Relaxed structures from a DFT study of Te on Se's site in CdSe (P63mc)

They can include metastable forms and reference structures, such as a clean host or a free molecule. Learned potentials proposed many of the starting structures, and made any amorphous part.

A periodic cell (Cd24Se23Te), relaxed in r2SCAN+rVV10:
48
Lattice="8.6326 0 -7.0431 -4.3163 7.476 -7.0431 4.3163 7.476 7.0431" pbc="T T T"
Cd 4.328 4.994 -10.548
Cd 2.057 8.67 -10.516
Se 4.319 4.983 -7.908
Se 2.13 8.705 -7.882
Se 6.487 8.703 -7.877
Cd 4.305 9.956 -7.069
Cd 2.15 6.209 -7.031
Cd 6.48 6.21 -7.016
Cd -0.023 9.961 -7.019
Cd 8.638 9.969 -7.029
Cd 6.48 13.708 -7.019
Se 4.288 2.496 -4.412
Te 8.639 2.494 -4.397
Se -2.143 6.203 -4.412
Se 2.181 6.229 -4.393
Se 6.466 6.253 -4.377
Se 0.038 9.966 -4.381
Se 4.319 9.964 -4.419
Se 8.63 9.984 -4.391
Se 6.463 13.675 -4.38
Cd 0.021 4.985 -3.55
Cd 4.328 4.976 -3.506
Cd 8.651 5.107 -3.46
Cd -2.051 8.657 -3.464
Cd 2.187 8.717 -3.514
Cd 6.469 8.744 -3.521
Cd 4.303 12.439 -3.521
Cd -0.006 12.458 -3.512
Se 2.169 1.23 -0.911
Se -0.004 5.001 -0.913
Se 4.311 4.971 -0.865
Se 2.154 8.716 -0.873
Se 6.467 8.717 -0.877
Se 10.766 8.702 -0.91
Se -0.008 12.457 -0.87
Se 4.311 12.451 -0.877
Se 8.63 4.997 -0.833
Cd -0.01 2.487 -0.131
Cd 2.151 6.221 -0.007
Cd 6.458 6.231 0.012
Cd 4.31 9.961 -0.003
Cd 8.628 9.962 -0.011
Cd 2.152 13.703 -0.011
Se 2.183 6.259 2.634
Se 4.32 9.971 2.636
Se 6.468 6.218 2.651
Cd 2.158 8.742 3.497
Cd 6.468 8.711 3.495

A periodic cell (Cd24Se23Te, charge +2), relaxed in r2SCAN+rVV10:
48
Lattice="8.6326 0 -7.0431 -4.3163 7.476 -7.0431 4.3163 7.476 7.0431" pbc="T T T"
Cd 4.287 5.02 -10.544
Cd 1.795 8.56 -10.4
Se 4.314 4.974 -7.927
Se 2.228 8.719 -7.889
Se 6.506 8.721 -7.903
Cd 2.161 6.203 -7.063
Cd 6.468 6.221 -7.095
Cd 6.53 13.676 -7.061
Cd 0.052 9.942 -7.011
Cd 4.381 9.944 -7.009
Te 9.101 3.043 -4.454
Se -2.239 6.268 -4.467
Se 6.285 6.397 -4.461
Se 4.317 2.544 -4.446
Se 2.187 6.221 -4.434
Se 0.243 9.824 -4.394
Se 4.301 10.03 -4.38
Se 8.601 9.999 -4.41
Se 6.465 13.728 -4.422
Cd -0.03 5.052 -3.729
Cd 2.18 1.291 -3.508
Cd 4.28 4.988 -3.473
Cd -1.89 8.652 -3.467
Cd 6.434 8.842 -3.469
Cd 0.015 12.252 -3.49
Cd 4.251 12.509 -3.544
Cd 2.332 8.61 -3.374
Cd 10.813 9.272 -3.341
Cd 8.143 5.421 -3.059
Se -0.097 5.004 -1.086
Se 2.23 1.247 -0.894
Se 6.49 8.709 -0.856
Se 0 12.414 -0.879
Se 4.312 12.469 -0.903
Se 4.336 4.944 -0.849
Se 10.832 8.711 -0.821
Se 2.187 8.601 -0.742
Se 8.571 5.034 -0.598
Cd 0.075 2.556 -0.207
Cd 2.076 6.053 -0.111
Cd 4.324 9.978 -0.074
Cd 2.147 13.703 -0.064
Cd 0.043 9.93 -0.012
Cd 8.634 9.971 -0.043
Cd 6.356 6.29 0.149
Se 1.845 5.305 2.529
Se 4.37 9.983 2.576
Se 6.341 6.265 2.753

A periodic cell (Cd48Se47Te), relaxed in r2SCAN+rVV10:
96
Lattice="0 0 14.0861 12.9489 7.476 0 0 14.9521 0" pbc="T T T"
Cd 6.474 6.227 0.005
Cd 10.787 6.231 0.008
Cd 0.001 9.97 0.005
Cd 6.48 13.706 0.005
Cd 10.8 13.709 0.009
Cd 4.315 17.437 0.006
Cd 8.633 17.443 0.005
Te 0.011 2.494 2.64
Se 6.478 6.231 2.648
Se 2.191 6.271 2.639
Se 0.006 9.976 2.65
Se 4.323 9.972 2.638
Se 8.594 9.973 2.639
Se 2.185 13.668 2.639
Se 6.486 13.706 2.649
Se 4.368 17.447 2.649
Se 8.639 17.447 2.645
Se 10.774 21.147 2.65
Se 10.776 13.748 2.65
Cd 4.321 4.987 3.525
Cd 6.458 8.717 3.526
Cd 2.169 8.75 3.528
Cd 4.34 12.447 3.526
Cd 0.008 12.466 3.525
Cd 8.641 12.46 3.525
Cd 6.507 16.189 3.534
Cd 10.793 16.229 3.534
Cd 8.617 19.922 3.533
Cd 0.013 5.12 3.573
Cd 10.682 8.664 3.567
Cd 2.28 16.13 3.572
Se 0.003 5.009 6.21
Se 4.317 4.984 6.169
Se 8.626 4.979 6.176
Se 2.159 8.727 6.171
Se 6.47 8.718 6.169
Se 10.765 8.709 6.205
Se 0.003 12.459 6.169
Se 4.324 12.457 6.17
Se 8.633 12.46 6.169
Se 2.18 16.183 6.208
Se 6.482 16.194 6.177
Se 10.792 16.207 6.177
Cd 4.318 9.968 7.048
Cd 12.946 9.964 7.014
Cd 2.176 6.243 7.06
Cd 6.473 6.23 7.053
Cd 0.003 9.97 7.054
Cd 8.613 9.976 7.058
Cd 2.164 13.684 7.059
Cd 6.477 13.704 7.053
Cd 10.777 13.719 7.056
Cd 8.634 17.444 7.059
Cd 4.335 17.45 7.057
Cd 10.789 21.162 7.055
Se 0 2.491 9.669
Se 2.175 6.237 9.699
Se 6.477 6.229 9.696
Se 0 9.966 9.697
Se 4.318 9.968 9.691
Se 8.62 9.978 9.698
Se 2.159 13.689 9.698
Se 6.475 13.708 9.697
Se 10.778 13.715 9.695
Se 8.634 17.444 9.703
Se 4.331 17.451 9.696
Se 10.791 21.165 9.694
Cd 0 4.992 10.526
Cd 10.783 8.716 10.527
Cd 2.166 16.194 10.526
Cd 4.323 4.984 10.579
Cd 8.63 4.982 10.577
Cd 2.16 8.726 10.571
Cd 6.471 8.72 10.571
Cd -0.001 12.454 10.578
Cd 4.322 12.457 10.571
Cd 8.63 12.465 10.579
Cd 6.478 16.197 10.578
Cd 10.792 16.201 10.578
Se 0 5.013 13.166
Se 4.316 4.978 13.223
Se 8.631 4.982 13.22
Se 2.158 8.727 13.213
Se 6.471 8.717 13.213
Se 10.765 8.704 13.167
Se 4.324 12.459 13.213
Se 8.64 12.463 13.223
Se 2.183 16.186 13.166
Se 6.476 16.196 13.22
Se 10.792 16.201 13.221
Se 12.947 19.939 13.223
Cd 12.947 9.968 13.935
Cd 2.157 6.232 14.077
Cd 4.318 9.969 14.085
Cd 8.632 9.965 14.077
Cd 2.164 13.707 14.077

A periodic cell (Cd24Se23Te), relaxed in HSE06:
48
Lattice="8.6326 0 -7.0431 -4.3163 7.476 -7.0431 4.3163 7.476 7.0431" pbc="T T T"
Cd 4.328 4.994 -10.548
Cd 2.057 8.67 -10.516
Se 4.319 4.983 -7.908
Se 2.13 8.705 -7.882
Se 6.487 8.703 -7.877
Cd 4.305 9.956 -7.069
Cd 2.15 6.209 -7.031
Cd 6.48 6.21 -7.016
Cd -0.023 9.961 -7.019
Cd 8.638 9.969 -7.029
Cd 6.48 13.708 -7.019
Se 4.288 2.496 -4.412
Te 8.639 2.494 -4.397
Se -2.143 6.203 -4.412
Se 2.181 6.229 -4.393
Se 6.466 6.253 -4.377
Se 0.038 9.966 -4.381
Se 4.319 9.964 -4.419
Se 8.63 9.984 -4.391
Se 6.463 13.675 -4.38
Cd 0.021 4.985 -3.55
Cd 4.328 4.976 -3.506
Cd 8.651 5.107 -3.46
Cd -2.051 8.657 -3.464
Cd 2.187 8.717 -3.514
Cd 6.469 8.744 -3.521
Cd 4.303 12.439 -3.521
Cd -0.006 12.458 -3.512
Se 2.169 1.23 -0.911
Se -0.004 5.001 -0.913
Se 4.311 4.971 -0.865
Se 2.154 8.716 -0.873
Se 6.467 8.717 -0.877
Se 10.766 8.702 -0.91
Se -0.008 12.457 -0.87
Se 4.311 12.451 -0.877
Se 8.63 4.997 -0.833
Cd -0.01 2.487 -0.131
Cd 2.151 6.221 -0.007
Cd 6.458 6.231 0.012
Cd 4.31 9.961 -0.003
Cd 8.628 9.962 -0.011
Cd 2.152 13.703 -0.011
Se 2.183 6.259 2.634
Se 4.32 9.971 2.636
Se 6.468 6.218 2.651
Cd 2.158 8.742 3.497
Cd 6.468 8.711 3.495

A periodic cell (Cd24Se23Te, charge +2), relaxed in HSE06 with forces of up to 0.27 eV/Å left:
48
Lattice="8.6326 0 -7.0431 -4.3163 7.476 -7.0431 4.3163 7.476 7.0431" pbc="T T T"
Cd 4.294 5.026 -10.548
Cd 1.784 8.552 -10.395
Se 4.315 4.969 -7.931
Se 2.223 8.714 -7.889
Se 6.508 8.718 -7.906
Cd 2.163 6.2 -7.061
Cd 6.467 6.218 -7.093
Cd 6.529 13.68 -7.061
Cd 0.053 9.939 -7.01
Cd 4.379 9.943 -7.015
Te 9.171 3.07 -4.494
Se -2.228 6.27 -4.469
Se 4.313 2.539 -4.438
Se 2.179 6.224 -4.43
Se 6.287 6.392 -4.449
Se 0.217 9.835 -4.396
Se 4.301 10.031 -4.38
Se 8.609 10.004 -4.405
Se 6.464 13.726 -4.419
Cd -0.03 5.051 -3.717
Cd 2.174 1.295 -3.501
Cd 4.271 4.987 -3.47
Cd -1.891 8.65 -3.469
Cd 6.435 8.847 -3.473
Cd 0.016 12.251 -3.485
Cd 4.249 12.512 -3.542
Cd 2.316 8.622 -3.386
Cd 10.815 9.269 -3.343
Cd 8.152 5.418 -3.064
Se -0.095 4.997 -1.073
Se 2.227 1.251 -0.888
Se 6.489 8.71 -0.855
Se -0.001 12.411 -0.875
Se 4.311 12.469 -0.899
Se 4.329 4.941 -0.845
Se 2.189 8.597 -0.753
Se 10.835 8.718 -0.83
Se 8.566 5.04 -0.605
Cd 0.077 2.553 -0.214
Cd 2.074 6.049 -0.114
Cd 4.322 9.977 -0.069
Cd 2.145 13.706 -0.065
Cd 0.046 9.925 -0.011
Cd 8.637 9.969 -0.038
Cd 6.348 6.29 0.155
Se 1.846 5.281 2.52
Se 4.365 9.989 2.584
Se 6.34 6.268 2.757

A periodic cell (Cd24Se23Te, charge +2), relaxed in DD-RSH-CAM:
48
Lattice="8.6326 0 -7.0431 -4.3163 7.476 -7.0431 4.3163 7.476 7.0431" pbc="T T T"
Cd 4.291 5.022 -10.548
Cd 1.798 8.56 -10.4
Se 4.314 4.967 -7.93
Se 2.227 8.714 -7.889
Se 6.506 8.717 -7.902
Cd 2.164 6.2 -7.061
Cd 6.463 6.217 -7.091
Cd 6.526 13.677 -7.056
Cd 0.058 9.937 -7.009
Cd 4.379 9.944 -7.014
Te 9.152 3.067 -4.482
Se -2.234 6.268 -4.471
Se 6.284 6.394 -4.451
Se 4.318 2.542 -4.44
Se 2.18 6.225 -4.431
Se 0.227 9.834 -4.393
Se 4.3 10.035 -4.382
Se 8.606 9.999 -4.406
Se 6.465 13.727 -4.417
Cd -0.031 5.052 -3.722
Cd 2.176 1.3 -3.505
Cd 4.27 4.989 -3.471
Cd -1.886 8.645 -3.463
Cd 6.43 8.848 -3.475
Cd 0.019 12.253 -3.48
Cd 4.249 12.513 -3.544
Cd 2.323 8.622 -3.384
Cd 10.813 9.253 -3.348
Cd 8.149 5.425 -3.06
Se -0.099 5.001 -1.079
Se 2.231 1.248 -0.892
Se 6.49 8.707 -0.857
Se -0.004 12.41 -0.871
Se 4.313 12.469 -0.9
Se 4.332 4.941 -0.845
Se 2.19 8.6 -0.75
Se 10.832 8.71 -0.829
Se 8.564 5.038 -0.6
Cd 0.075 2.551 -0.223
Cd 2.075 6.053 -0.121
Cd 4.326 9.977 -0.072
Cd 2.146 13.704 -0.068
Cd 0.045 9.923 -0.009
Cd 8.636 9.967 -0.037
Cd 6.349 6.291 0.159
Se 1.845 5.3 2.524
Se 4.363 9.987 2.581
Se 6.34 6.271 2.761

A periodic cell (Cd24Se23Te), relaxed in DD-RSH-CAM:
48
Lattice="8.6326 0 -7.0431 -4.3163 7.476 -7.0431 4.3163 7.476 7.0431" pbc="T T T"
Cd 4.328 4.994 -10.548
Cd 2.057 8.67 -10.516
Se 4.319 4.983 -7.908
Se 2.13 8.705 -7.882
Se 6.487 8.703 -7.877
Cd 4.305 9.956 -7.069
Cd 2.15 6.209 -7.031
Cd 6.48 6.21 -7.016
Cd -0.023 9.961 -7.019
Cd 8.638 9.969 -7.029
Cd 6.48 13.708 -7.019
Se 4.288 2.496 -4.412
Te 8.639 2.494 -4.397
Se -2.143 6.203 -4.412
Se 2.181 6.229 -4.393
Se 6.466 6.253 -4.377
Se 0.038 9.966 -4.381
Se 4.319 9.964 -4.419
Se 8.63 9.984 -4.391
Se 6.463 13.675 -4.38
Cd 0.021 4.985 -3.55
Cd 4.328 4.976 -3.506
Cd 8.651 5.107 -3.46
Cd -2.051 8.657 -3.464
Cd 2.187 8.717 -3.514
Cd 6.469 8.744 -3.521
Cd 4.303 12.439 -3.521
Cd -0.006 12.458 -3.512
Se 2.169 1.23 -0.911
Se -0.004 5.001 -0.913
Se 4.311 4.971 -0.865
Se 2.154 8.716 -0.873
Se 6.467 8.717 -0.877
Se 10.766 8.702 -0.91
Se -0.008 12.457 -0.87
Se 4.311 12.451 -0.877
Se 8.63 4.997 -0.833
Cd -0.01 2.487 -0.131
Cd 2.151 6.221 -0.007
Cd 6.458 6.231 0.012
Cd 4.31 9.961 -0.003
Cd 8.628 9.962 -0.011
Cd 2.152 13.703 -0.011
Se 2.183 6.259 2.634
Se 4.32 9.971 2.636
Se 6.468 6.218 2.651
Cd 2.158 8.742 3.497
Cd 6.468 8.711 3.495
